Simulation summary

1. zinc-blende copper(I) bromide: DD-r2SCANH with spin-orbit coupling excess of the least direct gap over the band gap by DD-r2SCANH 0.00 eV
2. GaYZn (space group P6_3mc): r²SCAN magnetic moment 0.00 μB per atom
3. rock-salt AgBr (space group Fm-3m): r²SCAN magnetic moment 0.00 μB per atom
4. sodium tetrachloropalladate (Na2PdCl4) (space group P4/mmm): r2SCAN+rVV10 volume 23.1 Å³ per atom; vs experiment: Na2PdCl4 (P4/ncc): volume = 24.56 Å³/atom (diffraction)
5. CoLiNbSe4 (space group R3m): PBEsol density 6.26 g/cm³, states at Fermi level 0.58 per eV per atom
6. Ca4F5N (space group Immm): r2SCAN+rVV10 density 3.04 g/cm³, energy above competing phases 44 meV/atom, cohesive energy 5.26 eV/atom
7. MgPbTe4Zn2 (space group R3m): r2SCAN with spin-orbit coupling share of the conduction edge's spins on one axis in r2SCAN 50 %, spin splitting at the conduction edge in r2SCAN 36 meV, share of the valence edge's spins on one axis in r2SCAN 50 %, spin splitting at the valence edge in r2SCAN 159 meV, linear coefficient of the conduction edge's spin splitting in r2SCAN 0.84 eV Å
8. Ba3MoO6 (space group Fm-3m), gap: HSE06, wavelength: 589, thickness: 500: r2SCAN with independent particles and HSE06's gap, where absorption reaches 1 per μm (remark: by direct transitions alone, 0.28 eV above the indirect gap) photon energy at which absorption reaches 1 per μm 3.57 eV
9. HgI4Li2 (space group Pm): r²SCAN density 4.59 g/cm³, energy above competing phases 30 meV/atom, cohesive energy 2.15 eV/atom
10. HfK4P4W (space group I222): r2SCAN+rVV10 largest atomic moment 0.56 μB, magnetisation 0.00 T, lead of parallel spins over the best other order -19.5 meV per magnetic atom
11. WO(P2O7) (space group C2/m): r2SCAN+rVV10 with independent particles and HSE06's gap, at 589 nm birefringence at 589 nm, if that lies below the direct gap 0.107, refractive index at 589 nm, if that lies below the direct gap 1.91
12. CuGaTi (space group P6_3/mmc): r²SCAN largest atomic moment 0.54 μB, magnetisation 0.00 T, size of the spin polarisation at Fermi level 0.0 %, lead of parallel spins over the best other order -6 meV per magnetic atom